Simulation summary

Q: What does r2SCAN give for NaMo3S3 [No. 176]?
A: The E_f is -0.86 eV atom⁻¹.

Q: What does r2SCAN+rVV10 give for Cs2PbBr6 [No. 225]?
A: The E_f is -1.32 eV atom⁻¹.

Experimentally, LaGe (Cmcm) has a volume of 26.46 Å³/atom (diffraction).
Task: estimate the PBEsol, at 300 K with vibrations result for LaGe [No. 62].
Answer: vibrationally corrected PBEsol equilibrium volume at room temperature 26.18 Å3/atom

Q: What does r2SCAN give for the (100) face of NdSbO4 [No. 14] (remark: 4f levels left out)?
A: The valence band maximum below the vacuum level is 5.72 eV.

Experimentally, CaO (Fm-3m) has a volume of 13.92 Å³/atom (300 K, diffraction).
Task: estimate the r2SCAN+U+rVV10 result for rocksalt CaO.
Answer: cell volume per atom 13.7 Å3/atom

Task: estimate the r2SCAN result for the (131) surface of Zr2CdIn3 [Cmmm].
Answer: r2SCAN molecular adsorption energy of NH3 -1.08 eV

Task: estimate the r2SCAN+rVV10 result for the (201) face of LiAl2Te3I [No. 8].
Answer: surface energy γ 0.42 J m⁻²

Task: estimate the r2SCAN result for ZnAl2Se4 [No. 82].
Answer: shear elastic modulus 28 GPa and tensile modulus 69 GPa

Q: What does r2SCAN give for Bi8V7MoO32 [C2]?
A: The shear elastic modulus is 37 GPa and the tensile modulus is 98 GPa.

Q: What does r2SCAN give for Y2Cu2Pb [No. 65]?
A: The net magnetic moment μ is 0.00 μ_B/atom.

Task: estimate the r2SCAN result for a neutral Cu vacancy in CuInOS [C2/m].
Answer: change in net spin moment caused by a single vacancy 0.00 μB

Task: estimate the r2SCAN result for the (210) face of Ga2AsSe [No. 123].
Answer: surface energy γ 0.28 J m⁻²